DFT results

Crystal & Symmetry & Case & lab value & Method & Remark & Maximum site-projected spin moment [μB] \\
\hline
Cr2O3 & R-3c & - & ordered moment = 2.48 μB (for Cr, spherical neutron polarimetry) & SCAN & - & 2.721 \\
orthorhombic La$_{3}$VO$_{7}$ & Cmcm & - & - & r²SCAN & - & 0.000 \\
CsMnI3 & P63/mmc & +3% biaxial strain in the (0001) plane & unstrained CsMnI3 (P63/mmc): ordered moment = 3.7 μB (powder, for Mn, neutron diffraction) & revTPSS & - & 4.341 \\
LiCo3Pt4O12 & Im-3 & - & - & PBE+U & - & 2.430 \\
tetragonal Sr$_{2}$CeWS$_{6}$ & P4/mmm & - & - & GGA-PBEsol & doubtful & 0.293 \\
rhombohedral BiFeO$_{3}$ & R3c & +2% [0001] uniaxial strain & unstrained BiFeO3 (R3c): ordered moment = 3.8 μB (for Fe, approximate) & LDA+U & not the ground state & 4.118 \\
trigonal Mn$_{2}$PI & P3m1 & - & - & HSE03 & - & 4.098 \\
rhombohedral Cd$_{4}$MnSe$_{5}$ & R3m & pressure: 2 GPa & - & revPBE & - & 4.697 \\